MACE-MPA-0 (machine-learned potential) gives GaIn2LuO6 [#187] (on the lattice of ScIn2GaO6) a polycrystalline shear modulus in the Voigt-Reuss-Hill approximation of 58.97 GPa, a VRH Young's modulus of 159.8 GPa, a stiffness matrix element C11 of 279.9 GPa, a stiffness matrix element C12 of 194.0 GPa, a stiffness matrix element C13 of 115.5 GPa and a stiffness matrix element C33 of 261.9 GPa. SCAN predicts that N8Si5Sn [#6] has an electron effective mass m* of 0.52 m_e. SevenNet-l3i5 (machine-learned potential) predicts that CO4Si [#216] has a polycrystalline shear modulus in the Voigt-Reuss-Hill approximation of 71.83 GPa, a VRH Young's modulus of 192.4 GPa, a stiffness matrix element C11 of 252.8 GPa, a stiffness matrix element C12 of 173.0 GPa, a stiffness matrix element C44 of 106.4 GPa and an isotropic Poisson ratio (VRH) of 0.339. PBE gives Al2AsP [#8] a calculated density of 2.998 g/cm3, a mean nearest-neighbour distance of 2.409 Å, a lattice parameter a of 13.17 Å, a b lattice parameter of 3.972 Å, a lattice parameter c of 6.878 Å and an interaxial angle β in the conventional cell of 100.0 deg. GW (G₀W₀@PBE) gives ZrSiO4 [Cmmm] a theoretical E_gap of 3.10 eV. As measured, ZrSiO4 (phase not stated) has a band gap of 6.5 eV (approximate). Stillinger-Weber (force field) predicts that Cd7ZnS8 [P3m1] (-0.8% biaxial strain in the (11-20) plane) has an average volume per atom of 23.8 Å3/atom. r2SCAN gives rock-salt AsTb (-0.5% uniaxial strain along [110]) (remark: doubtful: the cell isn't fully relaxed) a magnetic moment of 3.00 Bohr magnetons per atom. PET-MAD-S 1.6 (machine-learned potential) gives CN2NbV2 [#6] an average volume per atom of 10.4 Å3/atom. r2SCAN predicts that InMo4Se8 [#216] (remark: doubtful) has a N(E) within ~0.4 eV of EF of 0.354 states/eV per atom and a spin polarisation of the electronic states near the Fermi level of -46.21 %. r2SCAN gives a sheet of TaSn3Se8 (+3% biaxial strain in its plane) a strain energy per atom of 18.19 meV per atom and a mean normal membrane stress (tension positive) of 2.168 N/m. rev-vdW-DF2 gives BaCaHf2O6 [#123] a theoretical E_gap of 3.65 eV. PBEsol gives B3InN2P2 [#156] a ΔHf of -0.09 eV/atom. LDA predicts that Ba2O6TiZr [#99] (+2% uniaxial strain along [100]) has a theoretical min. direct gap of 2.423 eV. r2SCAN gives cubic perovskite O3SrTa [#221] a N(E) within ~0.2 eV of EF of 0.229 states/eV per atom. PBE gives CMoPbSn [#156] a N(E) within ~0.2 eV of EF of 0.677 states/eV per atom and an average Fermi velocity of 4.452 10⁵ m/s. PBE gives NiSbP [P213] a ΔHf of -0.24 eV/atom. GFN1-xTB (tight binding) predicts that HfN4Si2 [#11] has an average volume per atom of 12.8 Å3/atom. PBE predicts that BiSbSeTe2 [#44] has a longest Sb–neighbour distance in the first coordination sphere of 3.341 Å. PBEsol predicts that O6Pb2SnTi [#123] has a directionally averaged hole effective mass (harmonic mean) of 0.469 m_e. PBEsol gives AlGa2InO6 [#8] (+3% uniaxial strain along [010], other dimensions held) a strain energy per atom of 9.002 meV per atom and a uniaxial stress (tension positive) of 8.432 GPa. PBE gives AlCoTaTi [#47] (+3.38% shear strain between [001] and [100]) a N(E) within ~0.2 eV of EF of 1.040 states/eV per atom, an average Fermi velocity of 3.372 10⁵ m/s, a strain energy per atom of 2.761 meV per atom and a shear stress τ of 1.747 GPa. PBEsol+D3(BJ) gives O2Si [#15] (-4.5% uniaxial strain along [010], other dimensions held) a theoretical min. direct gap of 6.190 eV. Experimentally, unstrained O2Si (P42/mnm) has an optical gap of 8.75 eV (single crystal, 290 K, optical absorption threshold). PBEsol gives Ge8SiSn [#8] (+1.5% biaxial strain in the (001) plane) a longest Sn–neighbour distance in the first coordination sphere of 2.654 Å and a perpendicular strain ε⊥ along the (001) normal of -0.962 %. PBEsol gives PdCoOS [R3m] (+2.4% uniaxial strain along [0001], other dimensions held) a strain energy per atom of 10.38 meV per atom and a uniaxial stress (tension positive) of 10.84 GPa. PBEsol gives MoRu [#187] (at 7.5 GPa) an average volume per atom of 14.0 Å3/atom. PBE predicts that AgCu3InBi [P-6m2] has a N(E) within ~0.2 eV of EF of 0.336 states/eV per atom. mBJ gives HgMnO4Pb2 [#123] (at 7.5 GPa) a magnetic moment of 0.00 Bohr magnetons per atom. PBEsol predicts that C2MoNZr2 [#156] has an average volume per atom of 11.6 Å3/atom. LDA gives RuIrO4 [Cmmm] (-2.4% biaxial strain in the (010) plane, other dimensions held) a theoretical E_gap of 0.00 eV. rSCAN predicts that a nanosheet of As3BiSe3Te3 (on the lattice of BiSb3Se3Te3) (remark: doubtful) has an IP of 5.68 eV. PBE predicts that LaLuO3 [#156] (+1.6% biaxial strain in the (0001) plane, other dimensions held) has a theoretical min. direct gap of 4.362 eV. When unstrained LaLuO3 (perovskite, Pnma) is measured, the optical gap is 5.6 eV. PBEsol predicts that TiO2 [P3221] (+2.4% biaxial strain in the (11-20) plane, other dimensions held) has a strain energy per atom of 11.24 meV per atom and a mean in-plane stress σ∥ (positive = tensile) of 4.019 GPa.